DFT results

orthorhombic MoBr<sub>3</sub> (Pmmn, #59) by PBEsol => volume 29.8 Å³ per atom [lab value: volume 28.70 Å³/atom (298 K, diffraction)]
NaCl-type CsF by vdW-DF2 => isotropic shear modulus 10.6 GPa, isotropic Young's modulus 27.9 GPa, isotropic Poisson's ratio 0.310, elastic constant C11 49.3 GPa, elastic constant C12 12.2 GPa, elastic constant C13 12.2 GPa [lab value: shear modulus 9.61 GPa (NaCl structure, polycrystal, 298 K, Voigt-Reuss-Hill average of single-crystal constants, from single-crystal elastic constants), Young's modulus 25.41 GPa (NaCl structure, polycrystal, 298 K, Voigt-Reuss-Hill average of single-crystal constants, from single-crystal elastic constants), Poisson's ratio 0.318 (Voigt-Reuss-Hill average of Haussühl's measured elastic constants), C11 44.06 GPa (NaCl structure), C12 13.8 GPa (NaCl structure)]
orthorhombic GdNi (Cmcm, #63) by HSE06 => formation energy -0.32 eV per atom [lab value: formation enthalpy -60.6 kJ/mol (powder, direct synthesis calorimetry)]
Mn5Si3-type Y<sub>5</sub>Si<sub>3</sub> by MACE-MPA-0 (a learned potential that was trained on PBE), at its own relaxed structure and not DFT's => volume 24.6 Å³ per atom
osbornite (TiN) by revPBE => isotropic shear modulus 181 GPa, isotropic Young's modulus 443 GPa, isotropic Poisson's ratio 0.224, elastic constant C11 554 GPa, elastic constant C12 124 GPa, elastic constant C13 124 GPa [lab value: shear modulus 192 GPa (cubic), Young's modulus 350 GPa, Poisson's ratio 0.19 (cubic), C11 625 GPa (cubic), C12 171 GPa (cubic)]
B1 RbCl by r²SCAN+rVV10 => highest phonon at Γ with LO-TO splitting 178 cm⁻¹, LO phonon at Γ 178 cm⁻¹ [lab value: zone-centre LO phonon 173 cm⁻¹ (NaCl structure, 80 K, inelastic neutron scattering)]
hexagonal Ti<sub>3</sub>AlC<sub>2</sub> (P6<sub>3</sub>/mmc, #194) by PBE => elastic constant C33 295 GPa, elastic constant C44 119 GPa, elastic constant C66 139 GPa
hexagonal ScOs<sub>2</sub> (P6<sub>3</sub>/mmc, #194) by revPBE => volume 16.9 Å³ per atom
monoclinic K<sub>2</sub>Mo<sub>3</sub>O<sub>10</sub> (C2/c, #15) by r²SCAN0 => formation energy -2.13 eV per atom
cotunnite (PbCl<sub>2</sub>) (Pnma, #62) by r2SCAN => lattice constant a 7.671 Å, lattice constant b 4.552 Å, lattice constant c 9.179 Å [lab value: a = 7.605 Å (compiled crystal data, on the paper's own axes)]
β-K<sub>3</sub>AlF<sub>6</sub> (I4/m, #87) by rev-vdW-DF2 => volume 15.3 Å³ per atom
sphalerite-type CdTe by B3LYP => volume 37.3 Å³ per atom [lab value: volume 34.01 Å³/atom (diffraction)]